With OFR2, we obtain for NbFeSb in F-43m, No. 216 a longitudinal sound velocity of 5.84 km s⁻¹, a shear-wave speed of 3.17 km s⁻¹ and a Debye temperature θ_D of 406 K. Experimentally, NbFeSb (F-43m) has a Debye temperature of 375 K (polycrystal, calorimetric, C/T vs T² fit below 11 K).

Calculations on B19 TiPd with r2SCAN+rVV10 yield a volume per atom of 15.4 Å^3/atom. Experiment gives TiPd (Pm-3m) a volume of 16.08 Å³/atom (diffraction).

With r2SCAN, we obtain for LaAu2Ge2 in I4/mmm, No. 139 a lattice parameter along the a axis of 4.469 Å and a c of 10.490 Å. Experiment gives it a = 4.422, c = 10.45 Å (ThCr2Si2-type tetragonal, 300 K, powder XRD).

With HSEsol, we obtain for L21 Co2TiAl a volume per atom of 12.3 Å^3/atom.